formula; space group; system; theory; remark; result; expt.
tetragonal ZrHf4N5; I4/mmm; oxygen-on-nitrogen substitution (O_N) (next to 2 Hf and 4 Zr), x_O = 20%; optB86b-vdW; -; density of electronic states g(E) within roughly 0.4 eV on either side of the Fermi level 0.331 states/eV per atom; -
trigonal AlGa3As2Sb2; P3m1; -; LDA; -; density of electronic states g(E) within roughly 0.4 eV on either side of the Fermi level 0.052 states/eV per atom; -
Ti3NiSi4; Pm; Ge substituting for Si (10-fold site), 6.25% Ge; LDA; -; density of electronic states g(E) within roughly 0.4 eV on either side of the Fermi level 0.508 states/eV per atom; -
L12 Au3Ag; -; -; LDA; -; density of electronic states g(E) within roughly 0.4 eV on either side of the Fermi level 0.279 states/eV per atom; -
tetragonal Pd2BaP2; P4/mmm; -; LDA; -; density of electronic states g(E) within roughly 0.4 eV on either side of the Fermi level 0.384 states/eV per atom; -
tetragonal AlCo2Fe3; P4/mmm; neutral iron-site vacancy (V_Fe) (8-fold site), cell size N_atoms = 24; r²SCAN+rVV10; -; "density of electronic states g(E) within roughly 0.4 eV on either side of the Fermi level 0.616 states/eV per atom; near-E_F spin polarization -52.58 %; net spin magnetic moment per cell 42.09 μ_B; largest on-site spin moment 2.920 μ_B"; -
HfTiSi2; Pmc21; -; LDA; -; density of electronic states g(E) within roughly 0.4 eV on either side of the Fermi level 0.350 states/eV per atom; -
InLiO; P4/mmm; neutral O vacancy, under -1.5% of biaxial strain in the (001) plane (on the ordered crystal's own axes), 24-atom cell; BLYP; -; density of electronic states g(E) within roughly 0.4 eV on either side of the Fermi level 0.169 states/eV per atom; -
A15 GaNb3; Pm-3n; lead-on-gallium substitution (Pb_Ga), site fraction 1/8; GGA-PBE; -; density of electronic states g(E) within roughly 0.4 eV on either side of the Fermi level 1.246 states/eV per atom; -
cubic FeMn; Pm-3m; -; LDA; -; "density of electronic states g(E) within roughly 0.4 eV on either side of the Fermi level 1.416 states/eV per atom; near-E_F spin polarization 45.82 %; largest on-site spin moment 1.569 μ_B"; -
trigonal MoWNb; P3m1; -; r²SCAN; -; density of electronic states g(E) within roughly 0.4 eV on either side of the Fermi level 0.486 states/eV per atom; -
tetragonal Nb4SiCN2; I4/mmm; -; GGA-PBE; -; density of electronic states g(E) within roughly 0.4 eV on either side of the Fermi level 0.539 states/eV per atom; -
monoclinic Mo2SeTe3; Pm; bismuth-on-tellurium substitution (Bi_Te) (site 3 of 6), x_Bi = 8.33%; r²SCAN+D3(BJ); -; density of electronic states g(E) within roughly 0.4 eV on either side of the Fermi level 0.348 states/eV per atom; -
TaNbN2; P-6m2; S substituting for N, 1 in 24; GGA-PBEsol; -; density of electronic states g(E) within roughly 0.4 eV on either side of the Fermi level 0.203 states/eV per atom; -
SrPd2As2; I4/mmm; -; r²SCAN+rVV10; -; density of electronic states g(E) within roughly 0.4 eV on either side of the Fermi level 0.416 states/eV per atom; -
orthorhombic W2TaTi; Pmmm; -; GGA-PBEsol; -; density of electronic states g(E) within roughly 0.4 eV on either side of the Fermi level 1.044 states/eV per atom; -
hexagonal Os4ScLu; P6_3mc; -; GGA-PBE; -; "density of electronic states g(E) within roughly 0.4 eV on either side of the Fermi level 0.922 states/eV per atom; excess enthalpy over a mechanical mixture of P63/mmc LuOs2 and P63/mmc ScOs2 1.348 meV atom⁻¹"; -
tetragonal Ru2NbSrSi2; P4mm; bismuth-on-silicon substitution (Bi_Si) (site 2 of 2), x_Bi = 12.5%; GGA-PBE; -; density of electronic states g(E) within roughly 0.4 eV on either side of the Fermi level 0.644 states/eV per atom; -
Fe2B; I4/mcm; -; r²SCAN; -; "density of electronic states g(E) within roughly 0.4 eV on either side of the Fermi level 0.467 states/eV per atom; near-E_F spin polarization -45.76 %; largest on-site spin moment 2.440 μ_B"; ordered moment 1.9 μB (tetragonal CuAl2-type, for Fe)
rhombohedral TiY3O6; R3; -; GGA-PBE; doubtful; density of electronic states g(E) within roughly 0.4 eV on either side of the Fermi level 0.337 states/eV per atom; -
rhombohedral Zr2Hf2N3; R3m; niobium-on-hafnium substitution (Nb_Hf) (6-fold site), site fraction 1/8; vdW-DF-cx; doubtful: the average over energy may be far from the value at the Fermi level itself, and can even change the other way; density of electronic states g(E) within roughly 0.4 eV on either side of the Fermi level 0.412 states/eV per atom; -
hexagonal LiC6; P6/mmm; nickel-on-lithium substitution (Ni_Li), -3% (0001) epitaxial strain, dopant fraction 1/6; GGA-PBE; -; density of electronic states g(E) within roughly 0.4 eV on either side of the Fermi level 0.152 states/eV per atom; -
hexagonal Co3Fe; P-6m2; -; GGA-PBEsol; -; "density of electronic states g(E) within roughly 0.4 eV on either side of the Fermi level 1.232 states/eV per atom; near-E_F spin polarization -23.87 %; largest on-site spin moment 2.086 μ_B"; -
monoclinic Ni3PdSi4; Pm; platinum-on-nickel substitution (Pt_Ni) (site 1 of 3), x_Pt = 8.33%; GGA-PBE; -; density of electronic states g(E) within roughly 0.4 eV on either side of the Fermi level 0.310 states/eV per atom; -